r²SCAN run on MnRbAs in P4/nmm (remark: doubtful: this method may have relaxed the cell to another structure than the given one) finished: DOS near E_F (about ±0.4 eV) = 0.324 states/eV per atom, largest single-site spin moment (m_max) = 3.781 μB [measured: ordered moment = 4.05 μB (for Mn, at 10.6 K, by neutron diffraction)]
HSE run on MoW4Ge5Si5 in P1 finished: DOS near E_F (about ±0.4 eV) = 0.096 states/eV per atom
HISS run on SrAu10Zn2 in P-1, neutral Zn-on-Au antisite (site 2 of 6), 26-atom cell finished: DOS near E_F (about ±0.4 eV) = 0.233 states/eV per atom
GGA-PBEsol run on AlB2-type MnB2 in P6/mmm, Lu substituting for Mn, 1 in 8 finished: DOS near E_F (about ±0.4 eV) = 0.338 states/eV per atom, spin polarization around the Fermi energy = 0.37 %, total spin moment per cell = 2.527 μB, largest single-site spin moment (m_max) = 2.141 μB